## V2O(BO3) (Pnma)
DFT (r2SCAN) results
largest atomic moment: 1.82 μB
magnetisation: 0.00 T
size of the spin polarisation at Fermi level: 0.00 %
lead of parallel spins over the best other order: -43 meV per magnetic atom

## Cu4V6WTcO24 (P21/c)
r2SCAN+U+rVV10 results
largest atomic moment: 1.53 μB
magnetisation: 0.00 T

## MnTa3S6 (P63/mcm)
r2SCAN+rVV10 results
largest atomic moment: 4.11 μB
magnetisation: 0.28 T
size of the spin polarisation at Fermi level: 43 %
lead of parallel spins over the best other order: 17 meV per magnetic atom

## perovskite LaVO3 (Pnma)
DFT (r2SCAN) results
largest atomic moment: 1.41 μB
magnetisation: 0.00 T
lead of parallel spins over the best other order: -38 meV per magnetic atom
lab value: ordered moment = 1.3 μB (distorted perovskite, for V, neutron scattering)

## Ag2CrS2F (P-3m1)
DFT (r2SCAN) results
remark: the magnetic order is undecided
largest atomic moment: 2.83 μB
magnetisation: 0.00 T
lead of parallel spins over the best other order: -1 meV per magnetic atom

## GeMo2O5 (C2/c)
r2SCAN+U results
largest atomic moment: 1.57 μB
magnetisation: 0.00 T
lead of parallel spins over the best other order: -248 meV per magnetic atom

## CsLaRu4As4 (P4mm)
DFT (r2SCAN) results
remark: the magnetic order is undecided
largest atomic moment: 0.35 μB
magnetisation: 0.00 T
size of the spin polarisation at Fermi level: 0.00 %
lead of parallel spins over the best other order: -2 meV per magnetic atom

## Cr9Si2O15(CH3)2(BO3) (P-1)
r2SCAN+U+rVV10 results
largest atomic moment: 2.40 μB
magnetisation: 0.00 T
lead of parallel spins over the best other order: -89 meV per magnetic atom